| formula | symmetry | system | theory | remark | result | observed |
|---|---|---|---|---|---|---|
| diopside (CaMgSi2O6) | - | - | r2SCAN | - | average electron effective mass 0.45 m0 | - |
| wurtzite SnC | - | hexagonal wurtzite as starting point | LDA | doubtful: it includes the strain energy of another functional's geometry | structural energy difference relative to the P63mc form -1.98 meV per atom | - |
| InB2N3 | C2/m | - | rVV10 | - | volume 11.2 Å3/atom | - |
| TaNb2AsO10 | Pm | at 8 GPa | r2SCAN | - | volume 12.7 Å3/atom | - |
| VSnO4 | Pnc2 | - | r2SCAN | doubtful: the gap is so narrow that the bands may be inverted | average electron effective mass 1.36 m0 | - |
| TiMoTe4 | P-6m2 | +3% shear, axes [11-20] and [0001] | LDA | - | electronic density of states near the Fermi level (within about 0.2 eV) 0.359 states/eV per atom; energy difference ΔE with respect to the unstrained lattice 1.331 meV per atom; shear stress τ 0.551 GPa | - |
| BaSrTi2O6 | Fm-3m | - | PBE | - | calculated minimum direct energy gap 1.824 eV | BaSrTi2O6 (alloy, Pm-3m): smallest direct gap 3.96 eV (film, optical transmittance) |
| W6PtPd | P4/mmm | - | PBE | - | electronic density of states near the Fermi level (within about 0.2 eV) 0.806 states/eV per atom | - |